DFT results

ordered Ge₀.₂₅Si₀.₇₅O₂ (R3m, No. 160); HSE06@PBE; calculated lowest direct band-gap energy E_dir: 6.757 eV
ordered MgPbSe₁.₅Te₀.₅ (P3m1, No. 156); PBE0; calculated lowest direct band-gap energy E_dir: 3.014 eV
PbCd₂Te₃ (lead cadmium telluride) (P3m1, No. 156); HSE; calculated lowest direct band-gap energy E_dir: 1.865 eV
ordered Mg₀.₄Zn₀.₆O (R3m, No. 160), -3% biaxial strain in the (10-10) plane, other dimensions held; GGA-PBEsol; calculated lowest direct band-gap energy E_dir: 1.354 eV [measured: Mg0.4Zn0.6O (alloy, wurtzite, P63mc): optical gap 4.35 eV (film, 298 K, direct-gap plot, excitonic edge, barrier layer, optical transmittance)]
ordered Mg₀.₅Zn₀.₅O (P4̄m2, No. 115), -1.2% biaxial strain in the (100) plane; GGA-PBE; calculated lowest direct band-gap energy E_dir: 1.894 eV [measured: Mg0.5Zn0.5O (alloy, P63mc): band gap 4.5 eV (film)]
GeSi₂O₆ (C2, No. 5), +1% biaxial strain in the (001) plane; PBE+D3(BJ); calculated lowest direct band-gap energy E_dir: 4.894 eV
4H-zinc sulfide (P6₃mc, No. 186), +1.5% biaxial strain in the (0001) plane; GGA-PBE; calculated lowest direct band-gap energy E_dir: 1.925 eV [measured: unstrained ZnS (4H, P63mc): band gap 3.85 eV]
BaSnZr2O6 (Pmm2), +0.5% biaxial strain in the (001) plane; r²SCAN; calculated lowest direct band-gap energy E_dir: 3.277 eV
AlBN₂ (R3m, No. 160); MS2; calculated lowest direct band-gap energy E_dir: 4.407 eV
ordered Zn₀.₅Cd₀.₅Ga₂O₄ (F4̄3m, No. 216), at 10 GPa; HSE06@PBE; calculated lowest direct band-gap energy E_dir: 3.945 eV
wurtzite magnesium oxide (P6₃mc, No. 186), +1.6% uniaxial strain along [0001]; GW (G0W0 from PBE); calculated lowest direct band-gap energy E_dir: 5.713 eV [measured: unstrained MgO (Fm-3m): band gap 7.8 eV]
ordered Hf₀.₅Zr₀.₂₅Ti₀.₂₅O₂ (Pm, No. 6), +4.5% biaxial strain in the (010) plane, other dimensions held; GGA-PBE; calculated lowest direct band-gap energy E_dir: 2.798 eV
BiSbTe₃ (R3m, No. 160), +1.5% uniaxial strain along [11-20], other dimensions held; LDA (remark: doubtful: the gap is so narrow that the bands may be crossed or inverted); calculated lowest direct band-gap energy E_dir: 0.029 eV
gallium selenide, two-dimensional structure, +1% uniaxial strain along a shortest lattice vector; PBE+D3; calculated lowest direct band-gap energy E_dir: 1.958 eV
SrBiCuS3 (Cmcm); HSE; calculated lowest direct band-gap energy E_dir: 2.548 eV
CsRb5Au2Ge8 (Pmm2), -1.6% biaxial strain in the (001) plane; PBE0@PBE (remark: doubtful: the step to a band edge, which was taken from another method's bands, may not hold here); calculated lowest direct band-gap energy E_dir: 2.099 eV
Mg₄As₂O₉ (P3̄, No. 147), at 8 GPa; HSE03; calculated lowest direct band-gap energy E_dir: 3.087 eV
gamma-silicon nitride, at 15 GPa; HSE06@PBE; calculated lowest direct band-gap energy E_dir: 4.959 eV [measured: Si3N4 (Fd-3m) at ambient pressure: band gap 5.05 eV]
theta-alumina, -0.5% uniaxial strain along [010]; PBE0; calculated lowest direct band-gap energy E_dir: 7.340 eV [measured: unstrained Al2O3 (α, R-3c): band gap 8.8 eV (300 K)]
Sn2S3Se (Imm2); optB88-vdW; calculated lowest direct band-gap energy E_dir: 0.601 eV
Zn2GeSiN4 (P21); HSE06@PBE; calculated lowest direct band-gap energy E_dir: 4.362 eV
orthorhombic zinc germanium nitride (Pna2₁, No. 33), +1.5% biaxial strain in the (001) plane; LDA; calculated lowest direct band-gap energy E_dir: 1.918 eV [measured: unstrained ZnGeN2 (Pna21): band gap 3.2 eV]
LiInPI (R3m, No. 160); HSE06@PBE; calculated lowest direct band-gap energy E_dir: 1.689 eV
Cd₂ZnS₃ (cadmium zinc sulfide) (P3m1, No. 156); HSE; calculated lowest direct band-gap energy E_dir: 2.249 eV